Calculated properties

PBE+D3(BJ) predicts that the (110) surface plane of cubic SZn (7.6 Å thick film) has an ionization energy of 6.05 eV. In the lab, it shows an ionisation energy of 7.5 eV ((110) face, photoemission).